Simulation summary

compound	space group	system	experimental value	theory	remark	result
Mo₃GeSi₅	No. 42	substitutional Al impurity at the Si site (Al_Si) (next to 3 Ge, 5 Mo and 2 Si), 1 in 15	-	r2SCAN meta-GGA	-	ΔE_sub 0.04 eV
(0001)-oriented La₃Y surface	No. 194	6.0 Å film	-	DFT (PBE)	-	surface formation energy 0.70 J m⁻²
zinc(II) oxide	No. 216	neutral Zn vacancy defect (Vac_Zn), 32-atom cell	undoped ZnO (zinc blende, F-43m): band gap = 3.27 eV	DFT (PBE)	doubtful: the moment doesn't fit the electron count, so bands are partly filled on this k-mesh	theoretical largest eigenvalue gap in the neighborhood of the Fermi level 0.940 eV; theoretical energy separation between the highest filled and lowest empty states 0.000 eV
tungsten telluride	-	freestanding sheet	-	DFT (PBEsol)	-	ionization potential 4.76 eV
(010)-oriented BAlN₂ surface	No. 31	10.1 Å film	-	DFT (PBEsol)	doubtful: the gap is so narrow that the bands may be crossed or inverted	theoretical band gap 0.04 eV
hexagonal Mg₂Ni	-	-	a = 5.19, c = 13.21 Å (Mg2Ni type), density = 3.43 g/cm³ (hexagonal, calculated from unit cell)	DFT (PBEsol)	-	lattice parameter a 5.144 Å; unit cell dimension c 13.05 Å; crystal density 3.573 g/cm3; average nearest-neighbor distance ⟨d_NN⟩ 2.617 Å; avg. distance from Ni to its 10 NNs 2.629 Å
AlB2-type niobium diboride	-	-	band gap = 0 eV (a metal, no gap)	DFT (PBE)	-	theoretical band gap 0.00 eV
Zn6S5Se	P3m1	neutral S vacancy (site 2 of 5), 36-atom cell	-	HSE06@PBE	-	theoretical largest eigenvalue gap in the neighborhood of the Fermi level 2.517 eV; theoretical energy separation between the highest filled and lowest empty states 2.517 eV